DFT-LDA run on SnZrHf₂O₈ (Pmmm) finished: calculated bandgap energy = 2.33 eV
r²SCAN run on NbTa₅(100) surface (P2/m), slab thickness = 11.4 Å finished: calculated bandgap energy = 0.00 eV
r²SCAN run on Ti₂LaKO₆(100) surface (I4̄2m), slab thickness = 8.2 Å finished: calculated bandgap energy = 2.70 eV
PBE+D3(BJ) run on ordered Na₀.₇₅Li₀.₂₅F (Pm3̄m) finished: calculated bandgap energy = 6.70 eV
DFT-LDA run on beta-Ge₃N₄(0001) surface, slab thickness = 4.6 Å finished: calculated bandgap energy = 0.40 eV
GGA-PBE run on CoFe₅ (Cmmm) finished: calculated bandgap energy = 0.00 eV
HSE06@PBE run on 6H-PbI₂, ultrathin sheet, 1 ML finished: calculated bandgap energy = 3.26 eV; vs experiment: PbI2 (R-3m): band gap 2.8 eV (film, 2 layers, scanning tunnelling spectroscopy)
DFT-LDA run on TiSiO₄(010) surface (Cmmm), slab thickness = 6.2 Å finished: calculated bandgap energy = 1.41 eV
DFT-LDA run on ordered FeSe₀.₅Te₀.₅(112̄0) surface (P6̄m2), slab thickness = 4.0 Å finished: calculated bandgap energy = 0.00 eV
DFT-LDA run on claudetite I (As₂O₃) finished: calculated bandgap energy = 3.65 eV; vs experiment: band gap 4.0 eV (monoclinic)
GGA-PBE run on AlScO₃ (R32) finished: calculated bandgap energy = 4.45 eV
RPBE run on PdFeSi₂ (P2₁) finished: calculated bandgap energy = 0.00 eV
PBE+D3(BJ) run on monoclinic Ga₂O₃(100) surface, slab thickness = 17.9 Å finished: calculated bandgap energy = 2.19 eV; vs experiment: bulk Ga2O3 (β, C2/m): optical gap 4.7 eV (single crystal, (100) face, UV transmission)
GGA-PBEsol run on BiIn₂Ag₃O₆(010) surface (C2/m), slab thickness = 15.3 Å finished: calculated bandgap energy = 1.52 eV
HSE06@PBE run on In2PBr (Pmn21), (100) surface, 6.2 Å film finished: calculated bandgap energy = 0.65 eV
WC run on Cu₂AgPt(110) surface (Pmm2), slab thickness = 8.8 Å finished: calculated bandgap energy = 0.00 eV
DFT-LDA run on VHfSi(100) surface (P4/nmm), slab thickness = 5.4 Å finished: calculated bandgap energy = 0.00 eV
HSE06@PBE run on Ge(001) surface (P4₃2₁2), 5.3 Å slab, dangling bonds saturated with H finished: calculated bandgap energy = 2.56 eV
GGA-PBEsol run on ZrSnSe4 (Imma) finished: calculated bandgap energy = 0.00 eV
HSE run on ordered AlP₀.₅As₀.₅(112̄0) surface (R3m), slab thickness = 13.8 Å finished: calculated bandgap energy = 1.55 eV
GGA-PBEsol run on ordered NiGe₀.₅Si₀.₅(010) surface (Pmc2₁), slab thickness = 17.0 Å finished: calculated bandgap energy = 0.00 eV
HSE06@PBE run on SnPb₂S₂Se(112̄0) surface (P3m1), slab thickness = 4.3 Å finished: calculated bandgap energy = 2.02 eV
r²SCAN run on HfN (P6₃/mmc) finished: calculated bandgap energy = 0.00 eV; vs experiment: HfN (Fm-3m): band gap 0 eV (a metal, no gap)
DFT-LDA run on BaSi, (100) film, about 8 Å thick finished: calculated bandgap energy = 0.00 eV